DFT results

sarcopside-type Co3(PO4)2 by HSE06 => largest magnitude of the magnetisation integrated over one Co-centred atomic sphere 2.64 μB [experiment: ordered moment 3.49 μB (single crystal, for Co, 4.2 K, single-crystal neutron diffraction)]
YbZnF4 (space group P2_1/c, no. 14) by HSE06 => largest magnitude of the magnetisation integrated over one Yb-centred atomic sphere 0.50 μB
LiFeP3O9 (space group P2_12_12_1, no. 19) by HSE06 => largest magnitude of the magnetisation integrated over one Fe-centred atomic sphere 3.48 μB
LiFe2OF5 (space group Pc, no. 7) by HSE06 => largest magnitude of the magnetisation integrated over one Fe-centred atomic sphere 3.90 μB
CeAc2CrO6 (space group Fm-3m) by HSE06 => largest magnitude of the magnetisation integrated over one Cr-centred atomic sphere 2.38 μB, largest magnitude of the magnetisation integrated over one Ce-centred atomic sphere 0.87 μB
Ba3PbFe2O9 (space group P-3m1) by HSE06 => largest magnitude of the magnetisation integrated over one Fe-centred atomic sphere 3.61 μB
SrBiCoRuO6 (space group Pc, no. 7) by HSE06 => largest magnitude of the magnetisation integrated over one Co-centred atomic sphere 2.61 μB, largest magnitude of the magnetisation integrated over one Ru-centred atomic sphere 1.57 μB, largest magnitude of the magnetisation integrated over one O-centred atomic sphere 0.23 μB
K2CdVCl6 (space group Fm-3m) by HSE06 => largest magnitude of the magnetisation integrated over one V-centred atomic sphere 2.49 μB
C10H6CuN6O8 (space group P-1, no. 2) by HSE06 => largest magnitude of the magnetisation integrated over one Cu-centred atomic sphere 0.76 μB
SrCaCoF7 (space group Pnma, no. 62) by HSE06 => largest magnitude of the magnetisation integrated over one Co-centred atomic sphere 3.18 μB, largest magnitude of the magnetisation integrated over one F-centred atomic sphere 0.14 μB
CsKReS4 (space group P21/m) by HSE06 => largest magnitude of the magnetisation integrated over one Re-centred atomic sphere 0.46 μB
MgMn2Fe2(PO4)4 (space group Pm, no. 6) by HSE06 => largest magnitude of the magnetisation integrated over one Mn-centred atomic sphere 4.06 μB, largest magnitude of the magnetisation integrated over one Fe-centred atomic sphere 4.01 μB
CoCrGeO6 (space group P4_2nm, no. 102) by HSE06 => largest magnitude of the magnetisation integrated over one Cr-centred atomic sphere 1.67 μB, largest magnitude of the magnetisation integrated over one Co-centred atomic sphere 0.83 μB
CsFe2F6 (space group Pnma) by HSE06 => largest magnitude of the magnetisation integrated over one Fe-centred atomic sphere 4.10 μB, largest magnitude of the magnetisation integrated over one F-centred atomic sphere 0.12 μB
MoO2F (space group Cm, no. 8) by HSE06 => largest magnitude of the magnetisation integrated over one Mo-centred atomic sphere 0.55 μB
Li2CaMoF8 (space group I-4, no. 82) by HSE06 => largest magnitude of the magnetisation integrated over one Mo-centred atomic sphere 1.23 μB